Simulation summary

PBEsol predicts that chalcopyrite silver gallium sulfide has a V/N of 21.2 Å3/atom. Experiment gives AgGaS2 (I-42d) a volume of 21.30 Å³/atom (diffraction).
PBEsol gives Au2NiRhO4 (R-3m) (1 + 1 superlattice) a V/N of 11.8 Å3/atom.
HSE06 gives KNaNb2O6 (potassium sodium niobate) (Pmma, #51) (superlattice with 2/2 periodicity) a calculated E_gap of 2.92 eV.
PBEsol gives Fe4Ni2AlGa intermetallic (P-4m2, #115) (superlattice with 1/1 periodicity) a ΔE_f of -0.24 eV atom⁻¹.
vdW-DF2 predicts that Ti2W4MnCo intermetallic (P21/m, #11) (superlattice with 2/2 periodicity) has a calculated E_gap of 0.00 eV.
HSE06 predicts that Ba2H2O2BrCl (P3m1) (1 + 1 superlattice) has a ΔE_f of -2.21 eV atom⁻¹.
PBEsol predicts that IrIn2Sn2 intermetallic (Aea2, #41) (superlattice with 1/1 periodicity) has a mean interatomic distance between indium and its 9 nearest neighbouring atoms of 3.111 Å.
SevenNet-l3i5 (machine-learned potential) predicts that CoSiGe (P4/mbm, #127) (superlattice with 1/1 periodicity) has a ΔE_f of -0.25 eV atom⁻¹.
HSE06+D3(BJ) predicts that tantalum niobium sulfide (TaNbS4) (P-6m2, #187) (superlattice with 1/1 periodicity) has a ΔE_f of -1.28 eV atom⁻¹.
PBEsol predicts that calcium palladium aluminum germanide (CaPdAlGe) (R3m, #160) has a ΔE_f of -0.63 eV atom⁻¹.
revTPSS predicts that Zr2Co intermetallic (I4/mmm, #139) has an electronic DOS in a window of about ±0.4 eV centered on the Fermi energy of 0.979 states/eV per atom, a spin polarisation near the Fermi level of -8.65 % and a max. atomic spin moment m_s of 1.260 μB.
PET-OMat-S (machine-learned potential) predicts that CsCl-type CoFe has a V/N of 11.5 Å3/atom. Measurements on it find a volume of 11.66 Å³/atom (diffraction).
GAM predicts that galena (lead sulfide) (Fm-3m, #225) has a V/N of 28.7 Å3/atom. When PbS (Fm-3m) is measured, the volume is 25.91 Å³/atom (150 K, diffraction).
r2SCAN gives MgSiAsP (P-4, #81) (superlattice with 2/2 periodicity) a m_h* (harmonic average over directions) of 0.321 m0.
HSE06 gives Sb3Te2 (R-3m, #166) a calculated E_gap of 0.00 eV.
PBEsol gives ScPtPdCd intermetallic (I-4m2, #119) an electronic DOS in a window of about ±0.4 eV centered on the Fermi energy of 0.439 states/eV per atom.
SevenNet-0 (machine-learned potential) predicts that Ir2Co3Ni3 intermetallic (Pmm2, #25) (superlattice with 1/1 periodicity) has a bulk modulus of 190 GPa.
AM05 gives Sc3TiNiPt intermetallic (P4/mmm, #123) (superlattice with 1/1 periodicity) a magnetization M of 0.00 μ_B/atom.
rVV10 gives 1T-HfTe2 (P-3m1) a V/N of 31.3 Å3/atom.
r2SCAN gives YSiGe (I-4m2, #119) (superlattice with 1/1 periodicity) a ΔE_f of -0.57 eV atom⁻¹.
r2SCAN+rVV10 predicts that Nb2Ta2AlGa intermetallic (P-3m1, #164) (superlattice with 2/2 periodicity) has an electronic DOS in a window of about ±0.4 eV centered on the Fermi energy of 0.672 states/eV per atom.
WC predicts that VSi2 (vanadium disilicide) (I4/mmm, #139) has an electronic DOS in a window of about ±0.4 eV centered on the Fermi energy of 0.426 states/eV per atom.
HSE06 predicts that Ca2Sn2AsP (P4mm, #99) has a bulk modulus of 48 GPa.
HSE12s predicts that AlB2 (aluminum diboride) (P6/mmm, #191) has a calculated E_gap of 0.00 eV.
MACE-MPA-0 (machine-learned potential) predicts that rhenium molybdenum boride (ReMoB2) (I-4m2, #119) (superlattice with 1/1 periodicity) has a V/N of 10.2 Å3/atom.
PBEsol gives In2NbVO8 (C2/m) (2 + 2 superlattice) a V/N of 14.0 Å3/atom.
rigid-ion Morse (force field) gives lithium niobate-type magnesium titanate a C44 of 97.94 GPa, a ν_VRH of 0.274, a longitudinal sound velocity v_l (polycrystalline) of 9.266 km/s, a transverse acoustic velocity v_T in polycrystalline form of 5.170 km/s and a Debye temperature derived from elastic moduli of 788.0 K. In the lab, MgTiO3 (R-3) shows a Debye temperature of 687 K (from elastic constants, from the density and sound velocities measured by Liebermann). In the lab, MgTiO3 (ilmenite structure, R-3) shows a longitudinal speed of sound of 8.38 km/s (polycrystal) and a transverse speed of sound of 4.49 km/s (polycrystal).
LDA gives RuSiTe4 (P21/c, #14) (superlattice with 1/1 periodicity) a calculated E_gap of 0.00 eV.
PET-MAD-S 1.6 (machine-learned potential) gives Ti6AlSn intermetallic (P-3m1, #164) (superlattice with 2/2 periodicity) a V/N of 17.3 Å3/atom.
HSE06 gives B4 magnesium oxide a polycrystalline shear modulus in the Voigt-Reuss-Hill approximation of 50.05 GPa, a Young's modulus (Voigt–Reuss–Hill average) of 132.2 GPa, a C11 of 206.0 GPa, a C12 of 103.9 GPa, a C13 of 97.13 GPa and a C33 of 131.3 GPa. Measurements on MgO (cubic, Fm-3m) find a Young's modulus of 320 GPa. Measurements on MgO (periclase, Fm-3m) find a shear modulus of 130.8 GPa (single crystal, 298 K, Hill average from single-crystal moduli).
PBEsol gives calcium tin oxide (Ca6Sn2O) (P-3m1, #164) a bulk modulus of 41 GPa.
r2SCAN predicts that V4MoWMnFe (Pm, #6) (superlattice with 2/2 periodicity) (remark: doubtful: the cells may be in different spin or electronic states, so their differences needn't come from the stated change) has a V/N of 13.6 Å3/atom.